Calculated properties

HSE06 run on CsCl-type CsI (Pm-3m) finished: calculated band gap Eg = 4.7 eV; vs experimental value: band gap 6.2 eV
BLYP run on antiferroelectric KCN finished: unit cell dimension a = 4.308 Å, cell length b = 6.351 Å, unit-cell edge length c = 5.373 Å; vs experimental value: a = 4.187 Å (45 K, time-of-flight neutron powder diffraction, on the paper's own axes)
revPBE+D3 run on CoP2 (P21/c) finished: cell volume per atom = 12 Å³ per atom
optB88-vdW run on fcc Ir finished: total magnetic moment per atom = 0.0 Bohr magnetons per atom
r2SCAN0 run on LiCa3OsO6 (R-3c) finished: unit cell dimension a = 9.219 Å, unit-cell edge length c = 10.687 Å; vs experimental value: a = 9.274, c = 10.78 Å (290 K, diffraction)
revPBE+D3 run on schafarzikite (FeSb2O4) (remark: D3 may have made this false; the highest polar mode's) finished: zone-center TO phonon frequency = 667 1/cm
revPBE+D3 run on zinc-blende BeSe finished: unit cell dimension a = 5.073 Å; vs experimental value: a = 5.14 Å (cF8)
r2SCAN+D4 run on CsCuS6 (P-1) finished: cell volume per atom = 25 Å³ per atom; vs experimental value: volume 25.24 Å³/atom (diffraction)
HSE06+D3 run on LaCuOSe (P4/nmm) finished: unit cell dimension a = 4.005 Å, unit-cell edge length c = 8.581 Å; vs experimental value: a = 4.067, c = 8.797 Å (powder, X-ray diffraction)
PBE+D3 run on defect chalcopyrite CdGa2S4 finished: formation energy from the elements = -0.7 eV per atom
r2SCAN run on Yb (Fm-3m) finished: unit cell dimension a = 5.185 Å; vs experimental value: a = 5.46 Å (fcc, 298 K)
AM05 run on CuFeS2 (I-42d) (remark: without LO-TO splitting) finished: highest phonon wavenumber at q = 0 (without LO–TO splitting) = 384 1/cm
r2SCAN+D4 run on A15 Cr3Ga (Pm-3n) finished: unit cell dimension a = 4.834 Å; vs experimental value: a = 4.645 Å (Cr3Si type)
LC-ωPBE run on Bi3(TeO6)(BO3) (P63), r2SCAN-optimized structure finished: calculated band gap Eg = 8.9 eV
PBEsol run on defect chalcopyrite HgIn2Se4 finished: unit cell dimension a = 5.845 Å, unit-cell edge length c = 11.538 Å; vs experimental value: a = 5.764, c = 11.8 Å
PBE+D3 run on GdB6 (Pm-3m) finished: formation energy from the elements = -0.5 eV per atom
SCAN run on HfAu2 (I4/mmm) finished: total magnetic moment per atom = 0.0 Bohr magnetons per atom
r2SCANh run on delafossite CuGaO2 (R-3m) finished: unit cell dimension a = 2.960 Å, unit-cell edge length c = 17.104 Å; vs experimental value: a = 2.98 Å (delafossite)
QSGW run on α-SnSe (Pnma), on the r2SCAN+rVV10 structure finished: calculated Eg^dir = 1.71 eV; vs experimental value: smallest direct gap 1.05 eV (orthorhombic layered Pmcn, 300 K, polarised white-light reflection/transmission)
r2SCAN0 run on beta-GeS2 (P21/c) finished: calculated band gap Eg = 4.5 eV; vs experimental value: GeS2 (amorphous): optical gap 3.07 eV
RPBE run on cubic CaZrO3 finished: cell volume per atom = 14 Å³ per atom; vs experimental value: volume 12.99 Å³/atom (diffraction)
HSEsol run on triclinic CuWO4 finished: unit cell dimension a = 4.696 Å, cell length b = 4.834 Å, unit-cell edge length c = 5.830 Å, lattice angle α = 87.84 °, angle between the a and c axes = 81.99 °, γ = 87.02 °; vs experimental value: a = 4.709, b = 5.845, c = 4.884 Å (triclinic cuproscheelite, powder x-ray diffraction, on the paper's own axes)
B3LYP run on Eu3Sb4S9 (Pnma) (remark: it relaxed far from the starting structure) finished: cell volume per atom = 27 Å³ per atom; vs experimental value: volume 24.77 Å³/atom (diffraction)
RPBE run on andradite (Ca3Fe2Si3O12) (remark: in its own antiferromagnetic order) finished: total magnetic moment per atom = 0.0 Bohr magnetons per atom